Simulation summary

With r²SCAN, we obtain for Li2RhGa (F-43m) a length of lattice vector a of 5.937 Å. Measurements on it find a = 6.032 Å. With PBEsol, we obtain for Mg substituting for Zn (site 1 of 5) in HgZn5S3Se3 (P3m1) (1 in 15) a length of lattice vector a of 3.956 Å, a cell length c of 19.49 Å, a mean dopant-site bond length (CN = 4) of 2.528 Å and a volume change per atom of 0.909 %. Calculations on a phosphorus dopant on a carbon site in CCa2Si3 (R32, #155) (1 out of 4) with PBE yield a length of lattice vector a of 8.502 Å, a cell length c of 10.83 Å, a mean dopant-site bond length (CN = 3) of 2.431 Å and a volume change per atom of 5.013 %. With r²SCAN, we obtain for ordered In0.4Ga0.6As0.8Sb0.2 (Cm, #8) a length of lattice vector a of 13.90 Å, a lattice parameter b of 4.198 Å, a cell length c of 10.28 Å, a density of 5.466 g/cm3, an avg. NN distance r_NN of 2.507 Å and a conventional unit cell angle β of 119.3 deg. Calculations on a carbon dopant on a nitrogen site (site 1 of 6) in Al4GaInN6 (Cm, #8) (1 out of 24) with r²SCAN yield a length of lattice vector a of 16.69 Å, a lattice parameter b of 3.193 Å, a cell length c of 5.146 Å, a mean dopant-site bond length (CN = 4) of 2.001 Å and a volume change per atom of 0.745 %. With PBE, we obtain for InGaAsSb (R3m) a length of lattice vector a of 4.386 Å and a cell length c of 21.52 Å. Calculations on ordered Ga0.4Al0.6P0.2As0.8 (I-4m2, #119) with PBEsol yield a length of lattice vector a of 3.988 Å, a cell length c of 28.07 Å, a density of 4.100 g/cm3, an avg. NN distance r_NN of 2.433 Å and a minimum atomic pair distance r_min of 2.394 Å. With PBE+D3(BJ), we obtain for Zr2Sn2S5Se3 (Pm) a length of lattice vector a of 5.875 Å, a lattice parameter b of 7.364 Å, a cell length c of 6.495 Å, a density of 4.832 g/cm3, an avg. NN distance r_NN of 2.563 Å and a conventional unit cell angle β of 92.10 deg. Calculations on LiPdPt6 (P4/mmm, #123) with PBE yield a length of lattice vector a of 3.911 Å and a cell length c of 7.848 Å. Calculations on GeLaSc (I4/mmm, #139) with r²SCAN yield a length of lattice vector a of 4.378 Å, a cell length c of 16.23 Å, a density of 5.479 g/cm3, an avg. NN distance r_NN of 3.023 Å and a minimum atomic pair distance r_min of 2.916 Å. Calculations on Mo2S6W (Cm, #8) with PBE+D3(BJ) yield a length of lattice vector a of 12.14 Å, a lattice parameter b of 3.154 Å, a cell length c of 9.437 Å, a density of 6.083 g/cm3, an avg. NN distance r_NN of 2.400 Å and a conventional unit cell angle β of 120.8 deg. With PBEsol, we obtain for an aluminum dopant on a lead site in ordered PbSe0.5Te0.5 (R-3m, #166) (1 out of 14) a length of lattice vector a of 4.417 Å, a cell length c of 21.38 Å, a mean dopant-site bond length (CN = 6) of 2.813 Å and a volume change per atom of -2.325 %. With PBE+D3(BJ), we obtain for BrMoTe4 (P-1, #2) a length of lattice vector a of 6.792 Å, a lattice parameter b of 7.685 Å and a cell length c of 7.689 Å. With PBEsol, we obtain for a tin dopant on an indium site in rhombohedral diindium trioxide (doped with 12.5% tin) a length of lattice vector a of 5.532 Å, a cell length c of 14.56 Å, a mean dopant-site bond length (CN = 6) of 2.126 Å and a volume change per atom of 1.180 %. With PBEsol, we obtain for a cadmium dopant on an aluminum site (site 1 of 2) in ordered AlTa0.5Nb0.5O4 (Cm, #8) (1 out of 6) a length of lattice vector a of 12.40 Å, a lattice parameter b of 3.797 Å, a cell length c of 6.547 Å, a mean dopant-site bond length (CN = 6) of 2.157 Å and a volume change per atom of 3.881 %. With PBEsol, we obtain for ordered In0.5Ga0.5P0.5Sb0.5 (Pmm2, #25) a length of lattice vector a of 4.186 Å, a lattice parameter b of 4.253 Å and a cell length c of 6.030 Å. Calculations on a slab cut parallel to the (100) plane of FeGe4Mn (film thickness ~9 Å) with PBE yield a length of lattice vector a of 4.964 Å, a lattice parameter b of 5.932 Å, an avg. NN distance r_NN of 2.429 Å and a vertical height h between the lowest and highest atoms of 7.783 Å. With PBE, we obtain for a tin dopant on an antimony site in ilmenite-type potassium metaantimonate (1 out of 8) a length of lattice vector a of 5.511 Å, a cell length c of 18.51 Å, a mean dopant-site bond length (CN = 6) of 2.104 Å and a volume change per atom of 0.708 %. Calculations on InGa3AlN5 (Cm) with PBE yield a length of lattice vector a of 10.84 Å, a lattice parameter b of 3.256 Å and a cell length c of 8.006 Å. With PBE, we obtain for N2NbZr (P-6m2, #187) a length of lattice vector a of 3.070 Å, a cell length c of 5.571 Å, a density of 7.748 g/cm3, an avg. NN distance r_NN of 2.236 Å and a minimum atomic pair distance r_min of 2.217 Å. With PBE, we obtain for a nitrogen dopant on an oxygen site (2-fold site) in lead(II) titanate (PbTiO3) (Cmm2, #35) (1-in-24 doping, with -2.4% equibiaxial strain parallel to (110)) a length of lattice vector a of 5.296 Å, a lattice parameter b of 5.505 Å, a cell length c of 4.637 Å, a mean dopant-site bond length (CN = 2) of 2.015 Å and a volume change per atom of 0.176 %. With PBE, we obtain for a substitutional platinum dopant in metallic silver (Ag) (C2/m, #12) (doped with 12.5% platinum) a length of lattice vector a of 4.105 Å, a lattice parameter b of 4.108 Å, a cell length c of 2.907 Å, a mean dopant-site bond length (CN = 12) of 2.908 Å and a volume change per atom of -2.429 %. With PBEsol, we obtain for a cerium dopant on an aluminum site (site 3 of 3) in ordered Ga0.5Al1.5O3 (R3, #146) (1 out of 12) a length of lattice vector a of 4.937 Å, a cell length c of 13.11 Å, a mean dopant-site bond length (CN = 6) of 2.317 Å and a volume change per atom of 4.288 %. Calculations on an oxygen dopant on a nitrogen site in tetrairon mononitride (Fe4N) (Pm-3m, #221) (doped with 25% oxygen) with PBEsol (remark: doubtful) yield a length of lattice vector a of 3.743 Å and a volume change per atom of 3.558 %.